Simulation summary

At the r2SCAN level, IrGa2 [Fm-3m] shows a volume of 17 Å³/atom. When IrGa2 (Cmcm) is measured, the volume is 15.32 Å³/atom (diffraction). At the PET-MAD-S 1.6 (machine-learned potential) level, Na1 Te1 [R3m] shows a volume of 32 Å³/atom.